DFT results

Compound; Symmetry; System; Functional; Remark; Highest-frequency Γ mode without LO–TO splitting [1/cm]; experiment
monoclinic AgBTe₂; C2/m, No. 12; -; HSE06; without LO-TO splitting; 990; -
rhombohedral intermetallic Au₅Sn; R32, No. 155; pressurized to 20 GPa; r²SCAN; without LO-TO splitting; 180; -
orthorhombic LaCoO₃ (lanthanum cobaltite); Imma, No. 74; same cell size and shape as LaAlO₃; PBEsol; without LO-TO splitting; 594; unstrained LaCoO3 (R-3c): highest zone-centre phonon = 677 cm⁻¹ (Raman)
Ti2Rh; I4/mmm; -; optB88-vdW; without LO-TO splitting; 335; -